Calculated properties

At the GGA-PBEsol level, tetragonal Tl₂CdGeS₄ [#121] shows an average volume per atom of 23.8 Å3/atom.

At the GGA-PBEsol level, Ta5W [P4/mmm] shows an average volume per atom of 17.3 Å3/atom.

At the r²SCAN level, orthorhombic Ti₄InAg₅Al₆ [#69] shows an average volume per atom of 16.6 Å3/atom.

According to MEAM (force field), rhombohedral TiAlN₂ [#166] has an average volume per atom of 9.4 Å3/atom.

At the GGA-PBEsol level, Sc10Sb3As5Se2 [Pm] shows an average volume per atom of 21.2 Å3/atom.

According to GGA-PBEsol, Zr2Ta4Mo2SiGe3 [C2] has an average volume per atom of 16.6 Å3/atom.

At the r²SCAN level, orthorhombic Hf₃Ru₄Al [#47] shows an average volume per atom of 16.0 Å3/atom.

According to GGA-PBEsol, monoclinic Sr₂Ca₃Zn₂ [#12] has an average volume per atom of 34.7 Å3/atom.

According to r2SCAN+rVV10, NiAs-type CoS has an average volume per atom of 12.2 Å3/atom. In the lab, it shows a volume of 12.66 Å³/atom (diffraction).

At the GGA-PBEsol level, KCa2BiO5 [Immm] shows an average volume per atom of 15.4 Å3/atom.

At the r²SCAN level, orthorhombic Mg₈AuAl₂ [#71] shows an average volume per atom of 20.5 Å3/atom.

At the r²SCAN level, rhombohedral Zr₂ZnN [#166] shows an average volume per atom of 16.1 Å3/atom.

At the PET-OMAD-S (machine-learned potential) level, triclinic Zn₃Hg₅Se₄Te₄ [#1] shows an average volume per atom of 28.9 Å3/atom.

According to GGA-PBEsol, orthorhombic Bi₂S₂Te [#69] has an average volume per atom of 26.8 Å3/atom.

According to GGA-PBEsol, orthorhombic In₂Al₂GaP₄As [#44] has an average volume per atom of 22.7 Å3/atom.

At the PET-OMAD-S (machine-learned potential) level, monoclinic SrRh₂Bi₂ [#11] shows an average volume per atom of 23.6 Å3/atom.

According to r²SCAN, orthorhombic Ta₃NbPt₈ [#71] has an average volume per atom of 16.2 Å3/atom.

According to HSE, Ag2HfS2Te [C2/m] has an average volume per atom of 25.8 Å3/atom.

According to PET-OMAD-S (machine-learned potential), HfTiAs [I4/mmm] has an average volume per atom of 16.9 Å3/atom.

According to PET-OMAD-S (machine-learned potential), tetragonal Sc₄Sb₄Se₃S [#107] has an average volume per atom of 22.0 Å3/atom.

At the PET-OMAD-S (machine-learned potential) level, tetragonal Ti₂NbMo₅ [#139] shows an average volume per atom of 15.5 Å3/atom.

According to GGA-PBEsol, cubic MnZn₁₂ [#204] has an average volume per atom of 14.4 Å3/atom.

According to GGA-PBEsol, orthorhombic MgPd₂As [#63] has an average volume per atom of 16.1 Å3/atom.

At the PET-OMat-S (machine-learned potential) level, hexagonal Ba₄Rh₂AuZn [#187] shows an average volume per atom of 38.8 Å3/atom.